Simulation summary

When BaAu2GeSe4 [P-421c] is calculated with r2SCAN+rVV10, the atomic volume is 27.1 Å^3/atom.

We ran r2SCAN+rVV10 on Na2Tl2SiSe4 [P21212] and found that its net magnetic moment μ is 0.00 μB per atom.

When TaBO4 [I41/a] is calculated with r2SCAN, the ε_∞ is 5.30, the lowest zone-centre optical mode frequency is 165 cm^-1 and the maximum zone-center phonon frequency with LO-TO splitting is 1050 cm^-1.

When BiPaO4 (bismuth protactinium oxide) [I41/amd, No. 141] is calculated with PBEsol, the calculated min. direct gap is 2.47 eV.

When Na1 O1 Sb1 Sr2 [Cmcm, No. 63] is calculated with r2SCAN, the mean effective mass m* of the heavier charge carrier is 0.61 m₀.

We ran HSE06 on RbAcZr2O6 (rubidium actinium zirconium oxide) [Pmn21, No. 31] and found that its calculated bandgap energy is 4.97 eV.

We ran r2SCAN+rVV10 on NaLiCl2 (sodium lithium chloride) [Fd-3m, No. 227] and found that its net magnetic moment μ is 0.00 μB per atom.

When chalcopyrite-type zinc tin antimonide is calculated with HSE06, the calculated min. direct gap is 0.47 eV. In experiments on it, the band gap is 0.4 eV.